{"formula": "intermetallic K₂Cd₁₇", "sg": "R-3m, no. 166", "xc": "GGA-PBEsol", "volume per atom [Å³ per atom]": 23.2}
{"formula": "magnesium aluminum zirconium nitride MgAl₂Zr₇N₁₁", "sg": "Cm, no. 8", "xc": "r²SCAN", "volume per atom [Å³ per atom]": 12.3}
{"formula": "intermetallic Ca₂Pd₂Zn", "sg": "Immm, no. 71", "xc": "r²SCAN", "volume per atom [Å³ per atom]": 21.2}
{"formula": "ClF", "sg": "I4mm", "xc": "r2SCAN+rVV10", "volume per atom [Å³ per atom]": 23.1}
{"formula": "InGaSeS₂", "sg": "Cmc2₁, no. 36", "xc": "r2SCAN+rVV10", "volume per atom [Å³ per atom]": 23.4}
{"formula": "lanthanum osmium iridium antimonide LaOs₃IrSb₁₂", "sg": "R-3, no. 148", "xc": "r²SCAN", "volume per atom [Å³ per atom]": 24.1}
{"formula": "TlAsSe₂", "sg": "Cc, no. 9", "expt.": "TlAsSe2 (P21/c): volume = 27.29 Å³/atom (293 K, diffraction)", "xc": "r2SCAN+rVV10", "volume per atom [Å³ per atom]": 28.6}
{"formula": "ScAs", "sg": "P-6m2", "expt.": "ScAs (Fm-3m): volume = 20.39 Å³/atom (diffraction)", "xc": "r²SCAN", "volume per atom [Å³ per atom]": 21.4}
{"formula": "niobium arsenide NbAs₂", "sg": "C2/m, no. 12", "expt.": "volume = 18.01 Å³/atom (295 K, diffraction)", "xc": "r²SCAN", "volume per atom [Å³ per atom]": 18.2}
{"formula": "ZnBe4Te5", "sg": "R3m", "xc": "r²SCAN", "volume per atom [Å³ per atom]": 23.8}
{"formula": "Al3Si9O3N13", "sg": "Pm", "xc": "r²SCAN", "volume per atom [Å³ per atom]": 10.7}
{"formula": "barium ytterbium scandium sulfide Ba₂YbSc₂S₆", "sg": "C2/c, no. 15", "xc": "r²SCAN", "volume per atom [Å³ per atom]": 24.6}
{"formula": "KNa₄LiAlAs₃", "sg": "P-1, no. 2", "xc": "r²SCAN", "volume per atom [Å³ per atom]": 23.5}
{"formula": "beryllium aluminum fluoride Be₂AlF₇", "sg": "P312, no. 149", "xc": "r²SCAN", "volume per atom [Å³ per atom]": 11.6}
{"formula": "titanium tantalum oxide TiTaO₄", "sg": "Cmm2, no. 35", "xc": "r²SCAN", "volume per atom [Å³ per atom]": 11.3}
{"formula": "alpha-BiB₃O₆", "expt.": "volume = 11.13 Å³/atom (diffraction)", "xc": "r²SCAN", "volume per atom [Å³ per atom]": 11.4}
{"formula": "intermetallic HfZr₅Ni₃", "sg": "Fmmm, no. 69", "xc": "r²SCAN", "volume per atom [Å³ per atom]": 18.2}
{"formula": "Ba₃CaCe₃ThAs₈", "sg": "R-3m, no. 166", "xc": "r2SCAN+rVV10", "volume per atom [Å³ per atom]": 29.9}
{"formula": "titanium indium oxide Ti₂InO", "sg": "P6₃/mmc, no. 194", "xc": "r2SCAN+rVV10", "volume per atom [Å³ per atom]": 14.1}
{"formula": "intermetallic Li₂CuBi", "sg": "F-43m, no. 216", "xc": "r²SCAN", "volume per atom [Å³ per atom]": 17.0}
{"formula": "barium iron selenide BaFe₂Se₃", "sg": "Pmc2₁, no. 26", "expt.": "BaFe2Se3 (Pnma): volume = 24.50 Å³/atom (5 K, diffraction)", "xc": "r²SCAN", "volume per atom [Å³ per atom]": 25.4}
{"formula": "ordered Ga₀.₅Al₀.₅SeBr", "sg": "Pm, no. 6", "xc": "r²SCAN", "volume per atom [Å³ per atom]": 29.0}
{"formula": "CsScP₂Se₆", "sg": "Cm, no. 8", "xc": "r2SCAN+rVV10", "volume per atom [Å³ per atom]": 33.1}
{"formula": "intermetallic Mn₃Ni₂Zn", "sg": "C2/m, no. 12", "xc": "r²SCAN", "volume per atom [Å³ per atom]": 12.5}
{"formula": "tantalum vanadium silicide TaVSi", "sg": "Pnma, no. 62", "xc": "r²SCAN", "volume per atom [Å³ per atom]": 14.5}
{"formula": "BiOCl", "sg": "R-3m, no. 166", "expt.": "BiOCl (P4/nmm): volume = 18.52 Å³/atom (diffraction)", "xc": "r2SCAN+rVV10", "volume per atom [Å³ per atom]": 21.2}
{"formula": "Zn₆Mn₅Ge₃N₁₄", "sg": "R3, no. 146", "xc": "r²SCAN", "volume per atom [Å³ per atom]": 11.4}
{"formula": "lead yttrium manganese telluride PbY₃Mn₄Te₂₀", "sg": "Pmm2, no. 25", "xc": "r2SCAN+rVV10", "volume per atom [Å³ per atom]": 31.6}
{"formula": "HgZnGeTe₄", "sg": "I-4, no. 82", "xc": "r2SCAN+rVV10", "volume per atom [Å³ per atom]": 31.2}
{"formula": "iron aluminum fluoride FeAlF₆", "sg": "R-3, no. 148", "xc": "r2SCAN+U", "volume per atom [Å³ per atom]": 11.6}
{"formula": "intermetallic ScZr₇Ru", "sg": "R3, no. 146", "xc": "r²SCAN", "volume per atom [Å³ per atom]": 22.1}
{"formula": "silver scandium sulfide AgScS₂", "sg": "Fd-3m, no. 227", "xc": "r2SCAN+rVV10", "volume per atom [Å³ per atom]": 19.1}